When AgCa2N(001) (Cmcm) is calculated with r²SCAN (remark: on (001), N next to Ca, H to Ca and N), the activation barrier Ea for NH3(ads) dissociation calculated with the r2SCAN functional is 0.33 eV and the transition-state (TS) energy for NH3 splitting at the r2SCAN level is -0.4 eV. We ran r2SCAN+U+rVV10 on CoO2 (P-31m) and found that its density ρ is 3.04 g cm⁻³ and its energy relative to competing phases is 460 meV/atom. When beta-Fe2O3 is calculated with HSE, the largest atomic magnetic moment is 4.01 Bohr magnetons and the net magnetization is 0.00 T. When Fe2O3 (Ia-3) is measured, the ordered moment is 3.65 μB (for Fe, 10 K, neutron powder diffraction). When Fe2O3 (γ (maghemite, defect spinel), Fd-3m) is measured, the saturation magnetisation is 0.511 T. When antiperovskite ZnCo3C is calculated with r²SCAN, the formation enthalpy is 0.11 eV per atom. We ran HSE on Cu2ThTi2O7 (Cmcm) and found that its computed minimum direct band gap is 2.20 eV, its computed fundamental gap including spin–orbit effects is 2.17 eV, its density ρ is 6.44 g cm⁻³ and its energy relative to competing phases is 105 meV/atom. When the point defect P(S) in Zn3CdSeS3 (R3m) is calculated with the study of a defect (r2SCAN, against HSE06's band edges), the energy of formation of the defect with the Fermi energy at the gap centre, in the growth limit that favours it is 0.68 eV. We ran r²SCAN on AuCu3H (Pm-3m) and found that its rigidity modulus is 46 GPa and its Young modulus is 125 GPa. We ran r2SCAN+rVV10, against HSE06's band edges on the point defect H(i) in BeZn3Te4 (R3m) and found that its donor ionization energy is 2.14 eV and its formation energy of H_i⁺ at the VBM is 1.36 eV.